DFT results

Formula & Symmetry & Case & Functional & Remark & Result & experimental value \\
\hline
In3Ga2AlP6 & Cm & +2.25% biaxial strain in the (001) plane, other dimensions held & DFT (LDA) & - & mean distance to the nearest neighbour 2.421 Å; shortest distance from Al to its first shell of neighbours 2.393 Å; longest distance from Al to its first shell of neighbours 2.456 Å & - \\
HfCrNbN3 & I4mm & - & PET-OMat-S (machine-learned potential) & - & volume 10.7 Å³ per atom & - \\
ordered In₀.₅Al₀.₅N & No. 31 & -1.5% biaxial strain in the (001) plane & DFT (PBE) & - & hole mass (harmonic mean over directions) 0.423 m_e; energy relative to the unstrained cell 6.353 meV/atom; mean in-plane stress, positive in tension -5.223 GPa & - \\
GeTiO₃ & No. 221 & - & DFT (PBEsol) & - & formation energy -2.10 eV per atom & - \\
Ru₂PtNiAl₄ & No. 166 & - & PET-OMat-S (machine-learned potential) & - & bulk modulus 186 GPa & - \\
PbGeP₂ & No. 156 & - & RPBE+D3 & - & formation energy 0.07 eV per atom & - \\
HfWO₄ & No. 123 & - & MACE-MPA-0 (machine-learned potential) & - & volume 10.8 Å³ per atom & - \\
YLuO₃ & No. 167 & - & HSE06@PBE & - & theoretical smallest direct gap 5.379 eV & - \\
Sc₂InAlN₄ & No. 8 & - & DFT (LDA) & - & mean electron effective mass 0.51 electron masses & - \\
LuGa₃ & No. 221 & - & MACE-MPA-0 (machine-learned potential) & - & lowest optical phonon at the zone centre (negative if imaginary) 82.43 cm⁻¹ & - \\
TiGe & No. 194 & - & PET-MAD-S 1.6 (machine-learned potential) & - & volume 17.9 Å³ per atom & - \\
NaLiS2 & P63/mmc & +0.75% biaxial strain in the (0001) plane & DFT (PBE) & - & volume 20.1 Å³ per atom & - \\
bismuth dioxide & No. 136 & +3.6% uniaxial strain along [001] & DFT (r2SCAN) & - & lattice constant a 5.039 Å; lattice constant c 3.667 Å; density 8.595 g/cm³; mean distance to the nearest neighbour 2.214 Å; shortest distance from Bi to its first shell of neighbours 2.214 Å; longest distance from Bi to its first shell of neighbours 2.276 Å & - \\
LaAgSeTe & No. 14 & - & DFT (PBE) & - & lowest optical phonon at the zone centre (negative if imaginary) 40.05 cm⁻¹ & - \\
PtCuAsS₂ & No. 36 & +2.4% uniaxial strain along [010] & DFT (PBEsol) & - & energy relative to the unstrained cell 3.741 meV/atom; uniaxial stress, positive in tension 2.880 GPa & - \\
Ge₄S₂SeTe & No. 6 & -1% biaxial strain in the (001) plane & DFT (LDA) & - & theoretical smallest direct gap 0.706 eV & - \\
PtTi₂ & No. 225 & - & DFT (PBEsol) & - & bulk modulus 148 GPa & - \\
ordered W₀.₇₅Mo₀.₂₅S₂ & No. 44 & +2.25% biaxial strain in the (010) plane & PBE+D3(BJ) & - & hole mass (harmonic mean over directions) 0.599 m_e; energy relative to the unstrained cell 15.23 meV/atom; mean in-plane stress, positive in tension 6.170 GPa & - \\
thortveitite-type yttrium disilicate & - & - & DFT (PBE) & doubtful: it includes the strain energy of another functional's geometry & formation energy -3.26 eV per atom & - \\
TiVGa₅ & No. 26 & -1% biaxial strain in the (010) plane & DFT (r2SCAN) & - & lattice constant a 2.695 Å; lattice constant b 9.038 Å; lattice constant c 8.910 Å; density 6.848 g/cm³; mean distance to the nearest neighbour 2.656 Å; shortest distance from V to its first shell of neighbours 2.628 Å & - \\
Ta₂NbN₃ & No. 155 & - & DFT (r2SCAN) & - & formation energy -1.34 eV per atom & - \\
Mn₂P₂S₃Se₃ & No. 8 & -1.5% biaxial strain in the (001) plane & LDA+U & - & net magnetic moment 0.00 μB per atom & - \\
gallium(II) sulfide & No. 166 & - & DFT (LDA) & - & hole mass (harmonic mean over directions) 0.359 m_e & - \\
Nb₂CAs MAX phase & - & +1.5% biaxial strain in the (0001) plane, other dimensions held & MACE-MPA-0 (machine-learned potential) & - & energy relative to the unstrained cell 8.556 meV/atom; mean in-plane stress, positive in tension 5.995 GPa & - \\
Ga4SeS3 & P3m1 & -2.4% biaxial strain in the (0001) plane & PBE+D3(BJ) & - & volume 21.4 Å³ per atom & - \\
ScIn2GaO6 & R3 & -1.5% biaxial strain in the (0001) plane & DFT (PBE) & - & strain normal to the (0001) plane 1.388 % & - \\
cupric oxide & No. 131 & - & PET-OMat-S (machine-learned potential) & - & elastic constant C44 12.35 GPa; Poisson's ratio (Hill average) 0.424; longitudinal speed of sound in a polycrystal 5.519 km/s; transverse speed of sound in a polycrystal 2.007 km/s; elastic Debye temperature 304.4 K & CuO (C2/c): Poisson's ratio 0.31 (polycrystal, measured elastic data extrapolated to full density), Debye temperature 390 K (calorimetric, low-temperature heat capacity) \\
Zn2SSe & P-4m2 & - & DFT (PBE) & - & shear modulus (Hill average) 30.02 GPa; Young's modulus (Hill average) 77.82 GPa; energy relative to the P3m1 structure -5.93 meV/atom & - \\
Ni2GaAl2 & P3m1 & +3% shear strain between [11-20] and [0001] & DFT (PBEsol) & - & density of states within about 0.2 eV of the Fermi level 0.268 states/eV per atom; energy relative to the unstrained cell 2.914 meV/atom; shear stress 2.424 GPa & - \\
h-yttrium orthoferrite & No. 194 & +1.5% biaxial strain in the (0001) plane & DFT (r2SCAN) & not the ground state & lattice constant a 3.598 Å; lattice constant c 11.41 Å; density 5.005 g/cm³; mean distance to the nearest neighbour 2.013 Å; shortest distance from Y to its first shell of neighbours 2.285 Å; longest distance from Y to its first shell of neighbours 2.285 Å & unstrained YFeO3 (P63/mmc): a = 3.51, c = 11.759 Å (Rietveld refinement of powder diffraction); unstrained YFeO3 (perovskite, Pnma): density 5.667 g/cm³ (from unit-cell volume) \\
Cd3Hg3S5Se & P3m1 & - & DFT (r2SCAN) & - & mean electron effective mass 0.06 electron masses & - \\
MgNiCr4O8 & F-43m & - & PET-OMat-S (machine-learned potential) & - & bulk modulus 169 GPa & - \\